hybrid DFT (HSE06) gives Ge3 Se5 Sn3 Te1 (P4mm) a calculated minimum direct band gap of 0.550 eV.

hybrid DFT (HSE06) gives Ba1 S4 Sr1 Zr1 (P2_1/m) a calculated minimum direct band gap of 3.326 eV.

DFT-PBEsol predicts that ordered Cd0.5Mg0.5Se0.25Te0.75 (P3m1) has a calculated minimum direct band gap of 1.162 eV.

GW (G0W0@HSE06) gives F4 Na2 Zn1 (I4/mmm) a calculated minimum direct band gap of 9.936 eV.

hybrid DFT (HSE06) gives Ag2ZnSiS4 (Pc) (-1.5% uniaxial strain along [010]) a calculated minimum direct band gap of 3.073 eV, a hole effective mass (harmonic mean over directions) of 0.865 m_e, an E_strain of 0.886 meV atom⁻¹ and a uniaxial normal stress (compression negative) of -0.832 GPa. Experimentally, unstrained Ag2ZnSiS4 (Pc) has an optical gap of 3.28 eV (at an unstated temperature, by diffuse reflectance spectroscopy).

AM05 gives Pb3 S5 Sn1 Zn1 (R3m) (cell parameters taken from Pb3CdSnS5) a calculated minimum direct band gap of 0.286 eV.

DFT (r2SCAN) predicts that ordered Sn0.2Ge0.8Se0.6Te0.4 (I4mm) ((110) plane strained biaxially by -1%) has a calculated minimum direct band gap of 0.431 eV.

evGW0@r²SCAN gives Si2H7NS (Cc) a calculated minimum direct band gap of 5.186 eV.